wurtzite InP, (10-10) face, 7.3-Å-thick slab
functional: LDA
conduction band minimum below the vacuum level: 4.0 eV
expt.: InP (cubic, F-43m): electron affinity 4.4 eV

trigonal In3NAsSb [P3m1, trigonal], neutral nitrogen interstitial, 24-atom supercell
functional: PBE
electronic density of states near the Fermi level (within about 0.4 eV): 0.256 states/eV per atom

tetragonal IrNiCuAl3 [P4mm, tetragonal], (110) face, 4.2-Å-thick slab
functional: BLYP
E_vac − EF: 4.2 eV

Ba2ZrTiO6 [Cm], neutral O vacancy (next to 2 Zr), 30-atom cell
functional: PBEsol
mean outward relaxation of the nearest neighbours around the defect: 0.056 angstrom
maximum host-atom displacement: 0.122 angstrom

hexagonal MnFeP [P-62m, hexagonal]
functional: PBEsol
electronic density of states near the Fermi level (within about 0.4 eV): 0.761 states/eV per atom
spin polarization near EF: -29.18 %
maximum spin magnetic moment on a single atom: 2.774 Bohr magnetons
expt.: MnFeP (Pnma): ordered moment 2.6 μB (for Mn)

Ta2Nb3N5 [C2], (100) surface, 15.5 Å film
functional: TPSS
E_vac − EF: 3.1 eV

Si2GeN4 [P21/m], Se substituting for N (site 3 of 4), 1 in 16
functional: PBE+D2
total spin moment per cell: 1 Bohr magnetons
maximum spin magnetic moment on a single atom: 0.207 Bohr magnetons

trigonal ordered W0.25Mo0.75S1.75Se0.25 [P3m1, trigonal], molybdenum-site rhenium (site 3 of 3), with 16.7% rhenium
functional: PBE+D3(BJ)
length of lattice vector a: 3.168 angstrom
cell length c: 24.22 angstrom
mean dopant–neighbour distance over the 6 closest atoms: 2.388 angstrom
change in average atomic volume: -0.216 %

trigonal ordered W0.5Mo0.5N [P3m1, trigonal], neutral oxygen interstitial, 32-atom supercell
functional: AM05
electronic density of states near the Fermi level (within about 0.4 eV): 0.341 states/eV per atom

tetragonal YPaO4 [I4_1/amd, tetragonal], (110) face, 5.7-Å-thick slab
functional: PBEsol
valence band maximum below the vacuum level: 4.6 eV

tetragonal Hf2Ge [I4/mcm, tetragonal], neutral hafnium vacancy, 24-atom host supercell, Ge-rich regime
functional: LDA
remark: doubtful: it includes the strain energy of another functional's geometry
defect formation enthalpy ΔHf: 3.5 eV

tetragonal ordered Zr0.5Ti0.5N [P4/mmm, tetragonal]
functional: PBE
electronic density of states near the Fermi level (within about 0.2 eV): 0.433 states/eV per atom
average electron speed at the Fermi level: 7.034 10⁵ m/s